LiZrNO (Pmmn, No. 59); GGA-PBEsol; cell volume per atom 10.8 Å³/atom
C₁₄H₄F₆N₄ (P1̄, No. 2); r2SCAN+D3(BJ); cell volume per atom 10.8 Å³/atom; vs observed: volume 11.05 Å³/atom (100 K, diffraction)
ε-Ag₃Sn; GGA-PBEsol; cell volume per atom 18.2 Å³/atom; vs observed: volume 18.49 Å³/atom (diffraction)
Ta₆W₅Ru (Immm, No. 71); r²SCAN; cell volume per atom 16.6 Å³/atom
TaMoCo3Cu (R3m); HSEsol; cell volume per atom 12.8 Å³/atom
Ti3Co2Au3 (P-62m); EAM (force field); cell volume per atom 16.2 Å³/atom
PtCo₂Ge₄ (R3̄m, No. 166); HSE; cell volume per atom 14.7 Å³/atom
SnPt2Se6 (C2/m), -0.5% uniaxial strain along [010]; rev-vdW-DF2; cell volume per atom 23.5 Å³/atom
Ru₄CoIr₇ (C2, No. 5); GGA-PBEsol; cell volume per atom 13.5 Å³/atom
ScAl₆BN₈ (P3m1, No. 156); GGA-PBEsol; cell volume per atom 10.4 Å³/atom
SbGaO₃ (Pm3̄m, No. 221); DFT-LDA; cell volume per atom 11.2 Å³/atom
BaV₃O₈ (P2₁/m, No. 11); SevenNet-0 (machine-learned potential); cell volume per atom 14.3 Å³/atom
ordered Hf₁.₅Ti₀.₅Ru (Amm2, No. 38); r²SCAN; cell volume per atom 17.6 Å³/atom
NbO (Pm3̄m, No. 221); GGA-PBEsol; cell volume per atom 12.3 Å³/atom; vs observed: volume 12.44 Å³/atom (diffraction)
LiLa₂FeO₆ (R3̄, No. 148), (112̄0) plane strained biaxially by -3%; HSE (remark: not the ground state); cell volume per atom 10.8 Å³/atom
TaCoAg (Cmcm), +1.6% uniaxial strain along [010]; r²SCAN; cell volume per atom 15.4 Å³/atom
CrIr3 (P63/mmc), +2.25% uniaxial strain along [0001]; GGA-PBEsol; cell volume per atom 13.5 Å³/atom
C₂H₃AgClN (P2₁/m, No. 11), P = 0.5 GPa; rVV10; cell volume per atom 13.1 Å³/atom
Sc₃NiGa₃Ge₂ (P6̄2m, No. 189); r²SCAN; cell volume per atom 16.8 Å³/atom
BiGa₂AlN₄ (I4̄, No. 82); GGA-PBEsol; cell volume per atom 13.0 Å³/atom
BaSr₂AlO₄F (I4/mcm, No. 140); GGA-PBEsol; cell volume per atom 14.5 Å³/atom
HgGaCl₄ (P1̄, No. 2); r2SCAN+D3(BJ); cell volume per atom 26.8 Å³/atom
SiGe2N4 (P21/m); PET-OMat-S (machine-learned potential); cell volume per atom 12.0 Å³/atom
Nb₁₀Pb₇ (P3̄1m, No. 162); GGA-PBEsol; cell volume per atom 20.6 Å³/atom